Calculated properties

r2SCAN+rVV10 predicts that Bi2CoIrSe2 (space group P212121) has a formation energy from the elements of -0.24 eV/atom. r2SCAN+U gives CuFe5O9 (space group P-1) a magnetic moment per atom of 0.20 μB per atom. r2SCAN gives the (110) surface of SnSi2O6 (space group C2/c) a surface energy γ of 1.08 J/m2. r2SCAN+rVV10 predicts that the (021) surface of CaY3ZnInSe8 (space group Pmn21) has a surface energy γ of 0.65 J/m2. r2SCAN predicts that Nd2Rh2Al (space group C2/c) (remark: 4f moments left out) has a magnetic moment per atom of 0.00 μB per atom. r2SCAN predicts that Zr2Sn (space group Pnma) has a theoretical density of 7.46 g cm⁻³, an E_compound − E_competing phases of 35 meV/atom, a crystal binding energy relative to isolated atoms of 5.41 eV/atom and a total density of states (TDOS) at EF of 0.78 per eV per atom. r2SCAN+rVV10 predicts that NaFe2(AsO4)(SO4)2 (space group P-1) has a theoretical density of 3.40 g cm⁻³, an E_compound − E_competing phases of 20 meV/atom and a crystal binding energy relative to isolated atoms of 4.64 eV/atom. r2SCAN gives Pt3Al (space group Pm-3m) a formation energy from the elements of -0.72 eV/atom. Experiment gives Pt3Al (P4/mbm) a formation enthalpy of -280 kJ/mol, or -0.7255 eV/atom (quoted from the de Boer 1988 and Pretorius 1991 compilations). r2SCAN predicts that CaYNiGa3 (space group P-4m2) has an incompressibility of 69 GPa. r2SCAN gives Li2LaOs2O7 (space group Cmc21) an incompressibility of 131 GPa. r2SCAN+rVV10 predicts that K6PdI4 (space group R-3c) has a theoretical density of 3.09 g cm⁻³, an E_compound − E_competing phases of 102 meV/atom and a crystal binding energy relative to isolated atoms of 2.57 eV/atom. r2SCAN predicts that orthorhombic diarsenic pentoxide has a magnetic moment per atom of 0.00 μB per atom. PBEsol gives a PaVO5(110) slab (space group Pbcm) a surface energy γ of 0.89 J/m2. r2SCAN predicts that a KBeP(11-22) slab (space group P63/mmc) has a surface energy γ of 0.59 J/m2. r2SCAN gives MgTa2O6 (space group P321) an incompressibility of 208 GPa. Experimentally, MgTa2O6 (P42/mnm) has a bulk modulus of 205.8 GPa (powder, high-pressure synchrotron X-ray diffraction). r2SCAN gives NaHfO(AsO4) (space group C2/c) a theoretical density of 5.53 g cm⁻³, an E_compound − E_competing phases of -2 meV/atom and a crystal binding energy relative to isolated atoms of 5.54 eV/atom. r2SCAN gives Ba2Rh2Cu4P5 (space group I4/mmm) a formation energy from the elements of -0.72 eV/atom. r2SCAN predicts that In17PaMo2TcO36 (space group P1) has a volume per atom of 12.4 Å^3/atom. r2SCANh gives AgV2O6 (space group P-1) a calculated energy band gap of 1.35 eV. r2SCAN predicts that a Tb3Pd3Ga8(001) slab (space group Immm) (remark: on (001), nearest to Ga) has a dissociative chemisorption energy of H2 with fragments on neighbouring sites at the r²SCAN level of -0.66 eV. r2SCAN gives CuSbSe (space group Pmn21) a shear modulus G of 22 GPa and an E-modulus of 60 GPa. r2SCANh predicts that Mg2CdSb2 (space group Ibca) has a formation energy from the elements of -0.39 eV/atom. r2SCAN gives TaNiGa (space group Imma) a maximum magnetic moment on an individual atom of 0.12 μ_B, a net magnetization of 0.06 T and a magnitude of the spin polarization at the Fermi level of 23 %. HSE06 predicts that PdZrO4 (space group Cmmm) has a calculated direct band gap of 1.81 eV.